{"formula": "tungsten nitride W2N", "sg": "P-3m1", "xc": "GGA-PBEsol", "mean density of states in a window of roughly ±0.2 eV centred on EF [states/eV per atom]": 0.651, "average vF [10⁵ m/s]": 4.620}
{"formula": "TiSi", "sg": "Cmmm", "case": "+1% uniaxial strain along [010]", "xc": "GGA-PBEsol", "remark": "without LO-TO splitting", "highest optical phonon frequency at Γ [cm-1]": 367}
{"formula": "MgZnO2", "sg": "P-4m2", "xc": "rigid-ion Morse (force field)", "remark": "without LO-TO splitting", "highest optical phonon frequency at Γ [cm-1]": 607}
{"formula": "HfZr5Au2Ag intermetallic", "sg": "Fmm2", "case": "+1.5% biaxial strain parallel to (001)", "xc": "GGA-PBEsol", "mean density of states in a window of roughly ±0.2 eV centred on EF [states/eV per atom]": 0.584, "strain energy [meV per atom]": 2.271, "avg. in-plane stress (+ = tension) [GPa]": 1.366}
{"formula": "ZnTe", "sg": "F-43m", "xc": "PBE+D3(BJ)", "remark": "without LO-TO splitting", "highest optical phonon frequency at Γ [cm-1]": 185, "lab value": "highest zone-centre phonon 177 cm⁻¹ (zinc blende, single crystal, 300 K, off-resonance Raman)"}
{"formula": "NbGe2", "sg": "I4/mmm", "case": "started as Immm", "xc": "GGA-PBE", "formation enthalpy [eV/atom]": -0.29, "lab value": "NbGe2 (P6222): formation enthalpy -20.8 kcal/mol (298 K)"}
{"formula": "anti-Ruddlesden-Popper Sr4Sb2O", "case": "[100], [001] shear strain component = +2.25%", "xc": "HSE06@PBE", "calculated direct band gap [eV]": 1.758}
{"formula": "TlBi", "sg": "Pm-3m", "xc": "r²SCAN", "mean density of states in a window of roughly ±0.2 eV centred on EF [states/eV per atom]": 0.532, "average vF [10⁵ m/s]": 12.04}